DFT results

TiGe2O6 (space group C2, no. 5), +3% uniaxial strain along [001]
functional: PET-MAD-S 1.6 (machine-learned potential)
volume: 15.5 Å³/atom

cubic Ag2O (space group Pn-3m)
functional: DFT (PBEsol)
elastic constant C11: 89.54 GPa
elastic constant C44: -2.13 GPa

Cr3TiBa4O12 (space group Cmmm, no. 65)
functional: PBE+U
largest local magnetic moment (spin contribution): 2.430 μB

WSSe, sheet, -2% biaxial strain in its plane
functional: GFN1-xTB (tight binding)
calculated min. direct gap: 2.456 eV

WMoTe4, sheet
functional: HSE06 hybrid DFT
calculated VBM–CBM gap: 1.54 eV

ordered Ge0.5Si0.5O2 (space group C2, no. 5)
functional: rigid-ion Morse (force field)
volume: 17.6 Å³/atom

CsCl-type TiCo
functional: MACE-MPA-0 (machine-learned potential)
formation energy per atom: -0.39 eV atom⁻¹
lab value: formation enthalpy = -82.6 kJ/mol (298 K, direct synthesis calorimetry)

ordered Sc0.5Al0.5Hf0.5Zr1.5N (space group P3m1, no. 156)
functional: DFT (PBEsol)
formation energy per atom: -1.10 eV atom⁻¹

molybdenum, +2.4% uniaxial strain along [111], other dimensions held
functional: EAM (force field)
E(ε) − E(0): 10.89 meV per atom
applied uniaxial stress (σ > 0 for tension): 9.021 GPa

Li2TaVO6 (space group R-3)
functional: DFT (PBE)
formation energy per atom: -2.43 eV atom⁻¹

PtPdFe2 (space group P3m1, no. 156)
functional: DFT-LDA
magnetic moment per atom: 1.54 μB per atom

rock-salt CdTe (space group Fm-3m)
functional: rSCAN
electronic density of states near the Fermi level (within about 0.2 eV): 0.346 states/eV per atom
Fermi-surface average of vF: 5.120 10⁵ m/s

GaAuS2 (space group C2/m, no. 12)
functional: DFT (PBE)
cell parameter a: 6.401 Å
b-axis lattice constant: 3.628 Å
unit-cell edge length c: 7.091 Å
volumetric mass density: 7.445 g/cm3
mean nearest-neighbour distance: 2.513 Å
β (conventional cell): 116.4 degrees

gallium mononitride, +3% biaxial strain in the (0001) plane
functional: Tersoff (force field)
E(ε) − E(0): 25.81 meV per atom
mean in-plane stress (negative in compression): 11.68 GPa

zinc telluride (space group P3m1, no. 156)
functional: revPBE
harmonic average of the effective mass of holes over crystal directions: 0.211 m0
lab value: ZnTe (phase not stated): hole mass = 0.6 m_e (weighted average)

SnNiAg2 (space group Fm-3m, no. 225)
functional: DFT (PBE)
electronic density of states near the Fermi level (within about 0.2 eV): 0.542 states/eV per atom
Fermi-surface average of vF: 5.982 10⁵ m/s

ZrAl2SrO6 (space group R32, no. 155), at 8 GPa
functional: LAK
calculated VBM–CBM gap: 4.18 eV

ordered W0.5Mo0.5O3 (space group Cmm2, no. 35)
functional: DFT (PBEsol)
formation energy per atom: -2.08 eV atom⁻¹

SiGe (space group Pmna)
functional: GFN1-xTB (tight binding)
wavenumber of the lowest-lying optical phonon at the Brillouin zone centre (negative if imaginary): 65.57 1/cm

WMo3S8 (space group P-6m2), -0.5% biaxial strain in the (0001) plane
functional: PBE+D3(BJ)
CBM effective mass: 0.56 m0

InSc2YN4 (space group R3m, no. 160)
functional: DFT (PBE)
volumetric mass density: 5.717 g/cm3
mean nearest-neighbour distance: 2.312 Å
cell parameter a: 3.316 Å
unit-cell edge length c: 32.00 Å
average nearest-neighbor distance at the 6-coordinate In site: 2.355 Å

HgZn5Te6 (space group Pm)
functional: PET-OMat-S (machine-learned potential)
formation energy per atom: -0.41 eV atom⁻¹

MoVTaC2 (space group R3m, no. 160), +4.5% uniaxial strain along [1-100], other dimensions held
functional: r2SCAN meta-GGA
electronic density of states near the Fermi level (within about 0.2 eV): 0.652 states/eV per atom
E(ε) − E(0): 30.26 meV per atom
applied uniaxial stress (σ > 0 for tension): 18.07 GPa

ordered In0.5Ga0.5Se, sheet, +1% biaxial strain in its plane
functional: HSE06 hybrid DFT
remark: doubtful
ionization energy: 6.49 eV